Calculations on the (101) surface of Ge4Si in I41/amd (11.8 Å film, hydrogen-capped) with DFT-HSE06 yield a calculated energy gap of 1.45 eV. In the lab, bulk Ge0.8Si0.2 (diamond, random alloy, Fd-3m) shows a band gap of 0.85 eV (300 K).